Calculated properties

[HSEsol] Li4Ba3As4 (Immm): formation energy = -1.09 eV/atom
[r²SCAN] CrBa3O5 (I4/mcm): formation energy = -2.79 eV/atom
[r²SCAN] Bi2SnTe4 (R-3m): formation energy = -0.27 eV/atom [expt.: formation enthalpy -170.5 kJ/mol (298 K, EMF)]
[PBE] ZnP2O6 (zinc metaphosphate) (C2/c): formation energy = -1.99 eV/atom [expt.: ZnP2O6 (phase not stated): formation enthalpy -497.9 kcal/mol (single crystal, 298.15 K)]
[r²SCAN] U5ON3 (P3m1): formation energy = -1.56 eV/atom
[r2SCAN+rVV10] TcVI6 (P31m): formation energy = -0.49 eV/atom
[PBE] AgAsS2 (Pc): formation energy = -0.10 eV/atom
[r²SCAN] Rh4B3 (Pnma): formation energy = -0.25 eV/atom
[r2SCAN+rVV10] NaBe2AlTe4 (Pc): formation energy = -0.55 eV/atom
[r2SCAN+U+rVV10] Mo3O3Cl11 (P1): formation energy = -1.07 eV/atom
[PBE] SiS2 (Fdd2): formation energy = -0.65 eV/atom [expt.: SiS2 (Ibam): formation enthalpy -250.6 kJ/mol (298 K)]
[r2SCAN+U] Rh2PtCoO6 (Cmmm): formation energy = -0.99 eV/atom
[r²SCAN] FeTa4P (P4/mcc): formation energy = -0.38 eV/atom
[r2SCAN+rVV10] Sc2Cu2PbO5 (P21/m): formation energy = -2.32 eV/atom
[r²SCAN] TiCsF5 (Pnma): formation energy = -3.62 eV/atom
[r²SCAN] NiLaO3 (R-3c): formation energy = -2.49 eV/atom
[r2SCAN0] NaLiB2F8 (Amm2): formation energy = -3.25 eV/atom
[r²SCAN] AlLa3I3 (Pm-3m): formation energy = -1.21 eV/atom
[PBEsol] AuTi2N MAX phase: formation energy = -1.23 eV/atom
[r2SCAN+D4] TaTe2 (tantalum ditelluride) (P-3m1): formation energy = -0.40 eV/atom
[r²SCAN] iseite (Mo3Mn2O8): formation energy = -2.10 eV/atom
[r²SCAN] Ti3Rh2In3 (P-62m): formation energy = -0.56 eV/atom
[r2SCAN+rVV10] MgGd2Sb4 (P-4m2): formation energy = -0.85 eV/atom
[r²SCAN] Rb2SiF6 (rubidium fluorosilicate) (P-3m1), spin-unpolarized: formation energy = -3.41 eV/atom [expt.: Rb2SiF6 (Fm-3m): formation enthalpy -2912 kJ/mol (298.15 K, National Bureau of Standards evaluated thermochemical data)]